First-principles data

compound & symmetry & system & method & result & experimental value \\
\hline
MoW$_3$S$_2$Te$_6$ & Pm, no. 6 & - & PBE+D3(BJ) & electronic DOS in a window of about ±0.4 eV centered on the Fermi energy 0.308 states/eV per atom & - \\
hcp Fe & - & - & MEAM (force field) & volume 11.8 Å^3/atom & Fe (Im-3m): volume 11.73 Å³/atom (diffraction) \\
CoRh & P$\bar{6}$m2, no. 187 & - & WC+SOC & net magnetization 1.19 μ_B/atom & - \\
Y$_2$C$_3$ & I$\bar{4}$3d, no. 220 & - & r²SCAN & volume 14.0 Å^3/atom & - \\
SnSi5Ge6 & P-4m2 & - & GW (G₀W₀@PBE) & computed band-gap energy 0.72 eV & - \\
Ti$_2$SrBaO$_6$ & R3m, no. 160 & - & LDA & lowest optical phonon frequency at Γ (imaginary shown as negative) 78.97 cm⁻¹ & - \\
FeCu$_3$Cs$_2$O$_4$ & Ibam, no. 72 & - & PBE+U & net magnetization 0.50 μ_B/atom & - \\
ordered Ge$_{0.75}$Si$_{0.25}$O$_2$ & R$\bar{3}$, no. 148 & ε$_{biax}$ = -1.2% in the (0001) plane & HSE06@PBE & computed minimum direct band gap 3.553 eV & - \\
Ti$_2$N$_2$O & Cmc2$_1$, no. 36 & ε$_{biax}$ = -3% in the (100) plane & r²SCAN & hole effective mass (harmonic mean over directions) 2.312 m_0 & - \\
WS$_2$ & - & 2D sheet, -0.75% equibiaxial in-plane strain & PBE & lowest optical phonon frequency at Γ (imaginary shown as negative) 290.5 cm⁻¹ & - \\
GeSi$_2$O$_6$ & C222, no. 21 & ε$_{biax}$ = +1% in the (100) plane & LDA & average electron effective mass 0.66 m_0 & - \\
HfVN2 & P4/mmm & spins alternating (110) planes & PBEsol & electronic DOS in a window of about ±0.4 eV centered on the Fermi energy 0.663 states/eV per atom; largest single-site spin moment (m$_{max}$) 1.018 Bohr magnetons; energy relative to the solution obtained from ferromagnetic initial spins -22.27 meV per V atom & - \\
VNi$_2$Ca$_5$O$_{10}$ & I4/mmm, no. 139 & - & PBE+U & formation enthalpy -2.40 eV atom⁻¹ & - \\
ZrZn$_2$SiO$_6$ & R3, no. 146 & - & PBEsol & formation enthalpy -2.42 eV atom⁻¹ & - \\
Sn$_2$SiGeO$_8$ & Immm, no. 71 & - & MACE-MPA-0 (machine-learned potential) & volume 10.7 Å^3/atom & - \\
CrBaSi$_3$O$_9$ & P$\bar{6}$c2, no. 188 & - & r²SCAN & net magnetization 0.00 μ_B/atom & - \\